Calculated properties

[r2SCAN] rubidium radium fluoride RbRaF6 [P3]: volume per atom = 17.6 A^3/atom
[PBEsol] iron nickel sulfide FeNi2S4 [C2/m]: volume per atom = 13.3 A^3/atom [experiment: FeNi2S4 (Fd-3m): volume 15.14 Å³/atom (diffraction)]
[r2SCAN] ε-Ti2N [P42/mnm], -1.5% uniaxial strain along [001]: volume per atom = 12.2 A^3/atom [experiment: unstrained Ti2N (P42/mnm): volume 12.37 Å³/atom (diffraction)]
[PBEsol] Y3Ta2N5O2 [I4/mmm], at 15 GPa: volume per atom = 12.3 A^3/atom
[PET-OMat-S (machine-learned potential)] Zr3Sn intermetallic [I-4]: volume per atom = 23.6 A^3/atom [experiment: Zr3Sn (Pm-3n): volume 22.31 Å³/atom (diffraction)]
[GAM] Ni7Pd2 [P-31m]: volume per atom = 12.3 A^3/atom
[r²SCAN+rVV10] TaNi intermetallic [Pnma]: volume per atom = 14.2 A^3/atom
[LDA] C2H6Cd [P2_1/c]: volume per atom = 9.1 A^3/atom [experiment: volume 11.16 Å³/atom (150 K, diffraction)]
[r²SCAN+rVV10] GeP4S7 [P-3m1]: volume per atom = 18.2 A^3/atom
[PET-MAD-S 1.6 (machine-learned potential)] magnesium hexafluorotitanate [P-31c], -1.5% uniaxial strain along [0001]: volume per atom = 12.0 A^3/atom
[PBEsol] CoRh3As4P4 [P1]: volume per atom = 15.6 A^3/atom
[r²SCAN+rVV10] Mn3Ga intermetallic [P6_3/mmc] (remark: doubtful): volume per atom = 14.1 A^3/atom
[r2SCAN] Rh4NiPtAl6 intermetallic [C2/m]: volume per atom = 13.2 A^3/atom
[r²SCAN+D3(BJ)] ZrMo2Se8 [C2/m]: volume per atom = 25.4 A^3/atom
[LAK] Mg2Ge [P-62m]: volume per atom = 20.0 A^3/atom
[r²SCAN0] Sb2S2Se [Immm]: volume per atom = 26.7 A^3/atom
[r2SCAN] La2NiSn intermetallic [Pnma]: volume per atom = 28.1 A^3/atom
[Stillinger-Weber (force field)] Cd7STe6 [I-4m2]: volume per atom = 32.6 A^3/atom
[PBEsol] ordered PdS0.5Se0.5 [P-4m2]: volume per atom = 19.8 A^3/atom
[r²SCAN-L] iron aluminum silicide Fe6AlSi [P4/mmm]: volume per atom = 11.7 A^3/atom
[HSEsol] Eu2PtCuAl4 intermetallic [Amm2]: volume per atom = 20.6 A^3/atom
[MS0] Ga2AsTe [P6_3/mmc]: volume per atom = 21.4 A^3/atom
[PET-OMat-S (machine-learned potential)] Zn3SbI3 [Pm]: volume per atom = 35.9 A^3/atom
[PBEsol] Cu3AsS4 [I-42m], -1.2% biaxial strain in the (100) plane: volume per atom = 17.7 A^3/atom [experiment: unstrained Cu3AsS4 (Pmn21): volume 18.46 Å³/atom (diffraction)]